Calculated properties

Li3VO4 (lithium vanadium oxide) (I-42m) / HSE06 / calculated band gap 5.9 eV; vs experiment: Li3VO4 (Pmn21): optical gap = 3.87 eV (single crystal, UV-visible transmission edge)
intermetallic LiZrPdGa (I-4m2) / r²SCAN / calculated band gap 0.9 eV